Calculated properties

Compound, Space group, Case, lab value, Method, Remark, Total magnetic moment per atom [μ_B/atom]
FeCo2CSn, P4/mmm, +1.5% biaxial strain in the (001) plane, -, WC, -, 0.4
Mo1 S2 Se2 V1, #187, under an applied pressure of 1.5 GPa, -, PBE+D3(BJ), -, 0.1
Al3 Co1 Zr5, #193, -, -, PBE, -, 0.0
Cd1 Mn1 O4 Ti1, #74, -, -, r²SCAN, -, 0.0
Ba1 Co1 O8 V3, #166, -, -, r²SCAN, -, 0.5
C15 HfFe2, Fd-3m, on the lattice of LuFe2, "unstrained HfFe2 (Fd-3m): saturation moment per atom 1.12 μB (4.2 K, saturation magnetization)", PBEsol, -, 1.1
Fe2 Mn1 Ni9, #164, -1.5% isotropic strain within the (0001) plane, -, PBE, -, 1.2
Al1 Co2 Cu1, #156, -, -, PBE, -, 0.8
Fe4 Ge1 Nb9, #140, -, -, PBE, -, 0.4
Al1 Fe2 Mn1, #139, "(100) in-plane biaxial strain of +1.5%, no out-of-plane cell relaxation", "unstrained Al1 Fe2 Mn1 (L2_1, Fm-3m): saturation moment per atom 0.395 μB", PBEsol, -, 0.0
F4 Fe1 Li1, #14, -, -, r²SCAN, -, 0.0
Bi1 Fe2 O6 Ti1, #146, shear strain of +1.12% between the [11-20] and [0001] directions, -, PBE, not the ground state, 0.9
CrI2, P21, -3% uniaxial strain along [100], -, LDA, -, 0.0
Mn2 Sb2 Sc1, #164, -, -, PBE, -, 0.0
Fe5 Ni2 Pd2 Pt1, #99, -, -, LDA, -, 1.6
CuNiGe2O6, C2/c, -, -, r²SCAN, -, 0.0
Cd1 Mn2 O6 Sn1, #164, -, -, optB88-vdW, -, 0.8
Cr1 Hf1 N3 Zr1, #156, -, -, PBE, -, 0.0
Fe3Sn, Fm-3m, -, "Fe3Sn (P63/mmc): net moment 1.7 μB/atom (at 2 K, by SQUID magnetometry, on a single crystal)", PW91, -, 1.5
I2 Ni1, #12, -, -, r2SCAN+rVV10, -, 0.0
Cs4 F12 Mn3 Sr1, #166, -, -, PBE+U, -, 0.2
Sb1 Se4 V1, #187, -, -, PBE+D3(BJ), -, 0.2
Mo1 Nb1 O5, #38, -, -, LDA, -, 0.0
O16 Rb1 V8, #2, -, -, r²SCAN, -, 0.4